First-principles data

SevenNet-l3i5 (machine-learned potential) run on orthorhombic MgNb2O5 (No. 63) (remark: without LO-TO splitting) finished: maximum zone-center phonon frequency (no LO-TO splitting) = 747 1/cm
r²SCAN run on Ga3AlN4 (P-43m), +1.6% biaxial strain in the (001) plane (remark: without LO-TO splitting) finished: maximum zone-center phonon frequency (no LO-TO splitting) = 701 1/cm
GGA-PBEsol run on NbSiAs (P4/nmm), on the lattice of NbSiSb (remark: without LO-TO splitting) finished: maximum zone-center phonon frequency (no LO-TO splitting) = 335 1/cm
GGA-PBEsol run on rhombohedral ordered Hg0.75Mg0.25Se (No. 160) (remark: without LO-TO splitting) finished: maximum zone-center phonon frequency (no LO-TO splitting) = 277 1/cm
SevenNet-l3i5 (machine-learned potential) run on hexagonal CaRhAs (No. 187) (remark: without LO-TO splitting) finished: maximum zone-center phonon frequency (no LO-TO splitting) = 237 1/cm
MACE-MPA-0 (machine-learned potential) run on tetragonal VIrGa (No. 107) (remark: without LO-TO splitting) finished: maximum zone-center phonon frequency (no LO-TO splitting) = 245 1/cm
MACE-MPA-0 (machine-learned potential) run on orthorhombic MnNi5 (No. 65), keeping the TaNi5 lattice (remark: without LO-TO splitting) finished: maximum zone-center phonon frequency (no LO-TO splitting) = 220 1/cm
r²SCAN run on rhombohedral Sn5C3 (No. 160) (remark: without LO-TO splitting) finished: maximum zone-center phonon frequency (no LO-TO splitting) = 1008 1/cm
GGA-PBEsol run on tetragonal Hf4PtPd (No. 123), uniaxially strained by -2.4% along [001] (remark: without LO-TO splitting) finished: maximum zone-center phonon frequency (no LO-TO splitting) = 180 1/cm
GGA-PBEsol run on orthorhombic Mn2Fe2HfZrSi4 (No. 21), under +3.6% shear between [010] and [001] (remark: without LO-TO splitting) finished: maximum zone-center phonon frequency (no LO-TO splitting) = 514 1/cm
PET-OMAD-S (machine-learned potential) run on rhombohedral GaAlNAs (No. 160) (remark: without LO-TO splitting) finished: maximum zone-center phonon frequency (no LO-TO splitting) = 654 1/cm
HSE run on cubic Ba2Sb (No. 225) (remark: without LO-TO splitting) finished: maximum zone-center phonon frequency (no LO-TO splitting) = 107 1/cm
r²SCAN run on orthorhombic Ti2NiB2 (No. 65) (remark: without LO-TO splitting) finished: maximum zone-center phonon frequency (no LO-TO splitting) = 837 1/cm
HSE run on monoclinic ordered In2S0.5Se0.5 (No. 12), -1% isotropic strain within the (001) plane (remark: without LO-TO splitting) finished: maximum zone-center phonon frequency (no LO-TO splitting) = 168 1/cm
r²SCAN run on CoZn2 (P-3m1) (remark: without LO-TO splitting) finished: maximum zone-center phonon frequency (no LO-TO splitting) = 247 1/cm
GGA-PBEsol run on monoclinic Ac2Lu2Te5S (No. 8) (remark: without LO-TO splitting) finished: maximum zone-center phonon frequency (no LO-TO splitting) = 214 1/cm
PET-OMAD-S (machine-learned potential) run on tetragonal W2B (No. 140), uniaxially strained by +3% along [100] (remark: without LO-TO splitting) finished: maximum zone-center phonon frequency (no LO-TO splitting) = 550 1/cm
GGA-PBEsol run on CuPt-ordered GaAlAs2 (R3m), at 0.5 GPa (remark: without LO-TO splitting) finished: maximum zone-center phonon frequency (no LO-TO splitting) = 361 1/cm
GGA-PBEsol run on orthorhombic MgZn2Te3 (No. 36) (remark: without LO-TO splitting) finished: maximum zone-center phonon frequency (no LO-TO splitting) = 247 1/cm
GGA-PBEsol run on monoclinic NaLiCdO2 (No. 12), +0.75% isotropic strain within the (001) plane (remark: without LO-TO splitting) finished: maximum zone-center phonon frequency (no LO-TO splitting) = 541 1/cm
r²SCAN run on ZnSc2SeTe3 (P1) (remark: without LO-TO splitting) finished: maximum zone-center phonon frequency (no LO-TO splitting) = 273 1/cm
r²SCAN run on NaLa2TaO6 (P21/c), +1.5% shear strain between [010] and [100] (remark: without LO-TO splitting) finished: maximum zone-center phonon frequency (no LO-TO splitting) = 738 1/cm
r²SCAN run on rhombohedral Ta2WB6 (No. 166) (remark: without LO-TO splitting) finished: maximum zone-center phonon frequency (no LO-TO splitting) = 862 1/cm
r²SCAN run on NaKAuP (Ama2) (remark: without LO-TO splitting) finished: maximum zone-center phonon frequency (no LO-TO splitting) = 331 1/cm
MACE-MPA-0 (machine-learned potential) run on L10 VIr, under +1.8% shear between [110] and [001] (remark: without LO-TO splitting) finished: maximum zone-center phonon frequency (no LO-TO splitting) = 219 1/cm
PET-OMat-S (machine-learned potential) run on PbZn3Se2Te2 (Cm) (remark: without LO-TO splitting) finished: maximum zone-center phonon frequency (no LO-TO splitting) = 186 1/cm
GGA-PBEsol run on Na3MnH6 (R-3) (remark: without LO-TO splitting) finished: maximum zone-center phonon frequency (no LO-TO splitting) = 1806 1/cm
PET-OMat-S (machine-learned potential) run on SrYSi4 (I-4m2), on the lattice of SrYAl4 (remark: without LO-TO splitting) finished: maximum zone-center phonon frequency (no LO-TO splitting) = 374 1/cm
HSE run on Cs2ThBr5I (I4mm), -0.8% uniaxial strain along [100] (remark: without LO-TO splitting) finished: maximum zone-center phonon frequency (no LO-TO splitting) = 187 1/cm
GGA-PBEsol run on monoclinic LuWO4 (No. 13), P = 5 GPa (remark: without LO-TO splitting) finished: maximum zone-center phonon frequency (no LO-TO splitting) = 845 1/cm
GGA-PBEsol run on hexagonal ZnTe (No. 186) (remark: without LO-TO splitting) finished: maximum zone-center phonon frequency (no LO-TO splitting) = 184 1/cm; vs observed: ZnTe (F-43m): highest zone-centre phonon 176.8 cm⁻¹ (inelastic neutron scattering at room temperature)
PET-OMAD-S (machine-learned potential) run on chalcopyrite ZnSiN2 (remark: without LO-TO splitting) finished: maximum zone-center phonon frequency (no LO-TO splitting) = 870 1/cm